First-principles data

compound	space group	case	functional	remark	result	experiment
Cl2Li5N	R-3m	-	LC-ωPBE	-	theoretical VBM–CBM gap 8.34 eV	-
InAl2P3	Immm	on the lattice of GaAl2P3	HSE03	-	DOS within ~0.2 eV of EF 0.331 states/eV per atom	-
In3Al4Sb7	R3m	-	DFT-PBEsol	-	average electron effective mass 0.04 m_0	-
AgBaCuO2	C2/c	-	optB86b-vdW	doubtful: it includes the strain energy of another functional's geometry	ΔH_mix relative to BaCu2O2 (I41/amd) and BaAg2O2 (I41/amd) -9.045 meV atom⁻¹	-
HfMg2O6Ti	R3	-	mBJ	doubtful	harmonic mean of the directional hole effective masses 3.485 m_0	-
Cd3HgMgO5	P1	-	DFT-r2SCAN	doubtful: the gap is so narrow that the bands may be inverted	average electron effective mass 0.08 m_0	-
LaNiSc2	P4mm	-	PET-OMat-S (machine-learned potential)	-	bulk modulus B0 52 GPa	-
Ga4SiGe3Te4	Cm	-	r2SCAN+rVV10	-	harmonic mean of the directional hole effective masses 0.200 m_0; ω_max(Γ) of the simulation cell 395.3 cm-1; ΔH_mix relative to GaGeTe (R-3m) and GaSiTe (R-3m) 0.686 meV atom⁻¹	-
Au2CaGeSe2Te2	C2	-	rev-vdW-DF2	doubtful: it relaxed to a cell whose proportions differ from the given one's by over 8%	average electron effective mass 0.28 m_0	-
MgO2Zn	P-3m1	pressurized to 10 GPa	DFT-r2SCAN	-	a-axis lattice constant 2.945 Å; unit-cell edge length c 14.45 Å; crystal density 5.583 g/cc; average nearest-neighbor distance 2.078 Å; minimum first-shell distance around O 2.057 Å; maximum first-shell bond length around oxygen 2.106 Å	-
SiTi3Zn2Zr3	P-62m	-	DFT-PBEsol	without LO-TO splitting	top zone-centre optical mode 397 cm-1	-
NOSe2	P-1	pressurized to 0.5 GPa	PET-OMat-S+D3(BJ) (machine-learned potential)	without LO-TO splitting	top zone-centre optical mode 777 cm-1	-
MgAl2O4 spinel	Fd-3m	-2% biaxial strain in the (110) plane	DFT-r2SCAN	without LO-TO splitting	top zone-centre optical mode 801 cm-1	unstrained MgAl2O4 (cubic spinel, Fd-3m): highest zone-centre phonon = 768 cm⁻¹ (single crystal, confocal Raman)
NaCaAlH6	F-43m	-	DFT-r2SCAN	-	theoretical Eg (direct) 2.741 eV	-
AlBi3In2	Cm	-	HSE12s+SOC	-	atomic volume 29.0 Å³ per atom	-
BiCuPb	F-43m	pressurized to 3 GPa	DFT-HSE06	without LO-TO splitting	top zone-centre optical mode 111 cm-1	-
BaN2Zr	I-42d	-	DFT-PBEsol	-	formation enthalpy -1.34 eV atom⁻¹	-
Ba3Bi2In2S10Sr	Cm	-	DFT-PBEsol	-	polycrystalline longitudinal elastic wave velocity vl 3.781 km/s; isotropic aggregate VS 2.090 km/s; Debye temperature (elastic) 234.2 K	-
Mo5Nb3	P4mm	-	DFT-PBEsol	-	wavenumber of the lowest-lying optical phonon at the Brillouin zone centre (negative if imaginary) 70.93 cm-1; phonon-limited basal-plane resistivity at room temperature 4.800 μΩ cm; c-axis electron-phonon resistivity at room temperature 7.406 μΩ cm; total EPC strength λ 0.249; electron mean free path at room temperature 16.70 nm	-
NbW6	R-3m	-	DFT-PBEsol	-	DOS within ~0.2 eV of EF 0.403 states/eV per atom; VRH shear modulus G 147.7 GPa; Young's modulus (Voigt–Reuss–Hill average) 381.2 GPa; c11 493.8 GPa; c12 201.4 GPa; c13 214.8 GPa	-
tantalum(IV) carbide	P-62m	-	HSE12	-	DOS within ~0.4 eV of EF 0.287 states/eV per atom	-
Au3Ag	Cmmm	-	DFT-r2SCAN	-	a-axis lattice constant 5.829 Å; b-axis length 8.174 Å; unit-cell edge length c 2.929 Å; crystal density 16.63 g/cc; average nearest-neighbor distance 2.906 Å	-
VNO	I41md	-	DFT-PBEsol	-	average electron effective mass 0.40 m_0	-
AcF2I	P-3m1	-0.8% [1-100] uniaxial strain	r2SCAN+D3(BJ)	-	wavenumber of the lowest-lying optical phonon at the Brillouin zone centre (negative if imaginary) 34.30 cm-1	-